{"formula": "ordered Cd0.25Zn0.75O", "sg": "P-4m2, tetragonal", "xc": "MACE-MPA-0+D3(BJ) (machine-learned potential)", "ΔEf [eV/atom]": -1.45}
{"formula": "La3ScO", "sg": "Pm-3m, cubic", "xc": "PBEsol", "cell volume per atom [Å^3/atom]": 25.5}
{"formula": "CaAuAl", "sg": "P4/nmm", "xc": "OFR2", "cell volume per atom [Å^3/atom]": 21.6}
{"formula": "BaPtAs2O8", "sg": "C2/m", "xc": "LDA", "remark": "doubtful", "average electron effective mass [m₀]": 1.39}
{"formula": "Mn2CoSn", "sg": "F-43m", "case": "-2.4% uniaxial strain along [111]", "xc": "HSE03", "net magnetic moment μ [μ_B/atom]": 2.27, "experiment": "unstrained Mn2CoSn (F-43m): saturation moment per atom 0.745 μB (polycrystal, 5 K, SQUID)"}
{"formula": "W3Ta", "sg": "P4/mmm, tetragonal", "case": "fixed W3Mo cell", "xc": "TM", "near-Fermi-level density of states (DOS, window half-width ≈ 0.2 eV) [states/eV per atom]": 0.348, "average Fermi velocity [10⁵ m/s]": 7.865}
{"formula": "B19 VPt", "sg": "Pmma", "xc": "PET-OMAD-S (machine-learned potential)", "compression modulus [GPa]": 248}
{"formula": "Li2CdSiSe4", "sg": "I-4, tetragonal", "xc": "PET-MAD-S 1.6 (machine-learned potential)", "cell volume per atom [Å^3/atom]": 24.2}
{"formula": "MgRh2Al", "sg": "P4/mmm, tetragonal", "xc": "LDA", "ΔEf [eV/atom]": -0.83}
{"formula": "Zr2AlC", "sg": "R3m, rhombohedral", "xc": "HSE06", "near-Fermi-level density of states (DOS, window half-width ≈ 0.2 eV) [states/eV per atom]": 0.223, "average Fermi velocity [10⁵ m/s]": 6.373}
{"formula": "Zr2MoAg", "sg": "P4/mmm", "xc": "PBEsol+DMFT", "largest long-lived d-shell local moment in the paramagnetic state [μB]": 0.105, "largest instantaneous d-shell moment m_inst [μB]": 1.710, "ratio of the quasiparticle effective mass to the band mass": 1.035}
{"formula": "InAl3P3As", "sg": "Pm, monoclinic", "xc": "LDA", "ΔEf [eV/atom]": -0.49}
{"formula": "Pt3S4Se2", "sg": "C2/m, monoclinic", "xc": "r2SCAN+D3(BJ)", "ρ_calc [g cm⁻³]": 8.219, "⟨dNN⟩ [angstrom]": 2.416, "lattice constant a [angstrom]": 6.242, "lattice parameter b [angstrom]": 10.82, "cell parameter along the c axis [angstrom]": 5.216, "conventional unit cell angle β [°]": 90.50}
{"formula": "KBeSb", "sg": "P-6m2, hexagonal", "xc": "HSEsol", "average electron effective mass [m₀]": 0.42}
{"formula": "Ga3BNAs3", "sg": "Cm, monoclinic", "xc": "MACE-MPA-0 (machine-learned potential)", "cell volume per atom [Å^3/atom]": 18.5}
{"formula": "Sr2NiSi3", "sg": "Pmm2, orthorhombic", "xc": "HSE06", "elastic Debye temperature θD [K]": 404.5}
{"formula": "Be8SeO7", "sg": "P3m1, trigonal", "xc": "PET-OMAD-S (machine-learned potential)", "isotropic aggregate VS [km s⁻¹]": 5.826, "elastic Debye temperature θD [K]": 960.9}
{"formula": "TaNi2In", "sg": "Fm-3m, cubic", "xc": "r2SCAN", "remark": "without LO-TO splitting", "highest Γ-point phonon frequency [1/cm]": 198}
{"formula": "LuCoPO", "sg": "P4/nmm", "case": "-0.75% biaxial strain in the (001) plane", "xc": "rMS-RPBEl", "net magnetic moment μ [μ_B/atom]": 0.12}
{"formula": "Rb2NbSeCl5", "sg": "I4mm", "xc": "PBEsol", "remark": "doubtful", "average electron effective mass [m₀]": 1.73}
{"formula": "MgZnC4N4S4", "sg": "I-4, tetragonal", "xc": "TM", "remark": "doubtful: it relaxed to a cell whose proportions differ from the given one's by over 8%", "hole effective mass (harmonic mean over directions) [m₀]": 8.298}
{"formula": "Ta4WMoAg2", "sg": "Amm2, orthorhombic", "xc": "PBEsol", "remark": "without LO-TO splitting", "highest Γ-point phonon frequency [1/cm]": 218}
{"formula": "Ti6AuPd", "sg": "Pm-3, cubic", "xc": "EAM (force field)", "lowest ω_opt(Γ) (< 0 if imaginary) [1/cm]": 66.49}
{"formula": "MnP-type nickel germanide", "case": "(001) in-plane biaxial strain of -2%", "xc": "LDA", "near-Fermi-level density of states (DOS, window half-width ≈ 0.2 eV) [states/eV per atom]": 0.360}
{"formula": "YScInN3", "sg": "P3m1", "xc": "r2SCAN", "cell volume per atom [Å^3/atom]": 12.9}
{"formula": "LiIn3P2Se2", "sg": "P-4m2, tetragonal", "xc": "PBEsol", "remark": "doubtful", "mean electronic dielectric constant ε∞": 8.465, "polarization-averaged long-wavelength refractive index": 2.909}
{"formula": "Zr6Se3S", "sg": "Amm2", "xc": "r2SCAN+D3(BJ)", "ΔEf [eV/atom]": -1.30}
{"formula": "Al5Bi3Se3", "sg": "Pmm2, orthorhombic", "xc": "PET-MAD-S 1.6 (machine-learned potential)", "compression modulus [GPa]": 33}
{"formula": "InAl2GaAsBi3", "sg": "Pm, monoclinic", "case": "at 1 gigapascals", "xc": "r2SCAN", "remark": "without LO-TO splitting", "highest Γ-point phonon frequency [1/cm]": 317}
{"formula": "LuZr3", "sg": "P-6m2, hexagonal", "xc": "HSE06", "cell volume per atom [Å^3/atom]": 24.9}
{"formula": "Mg2CdO3", "sg": "P-3m1, trigonal", "xc": "r2SCAN", "lattice constant a [angstrom]": 3.080, "cell parameter along the c axis [angstrom]": 7.702, "ρ_calc [g cm⁻³]": 5.486, "⟨dNN⟩ [angstrom]": 2.157, "Cd–neighbour distance averaged over the 6 closest atoms [angstrom]": 2.325}
{"formula": "In2Y6Ga3Si", "sg": "I4mm, tetragonal", "xc": "PBEsol", "near-Fermi-level density of states (DOS, window half-width ≈ 0.4 eV) [states/eV per atom]": 0.670}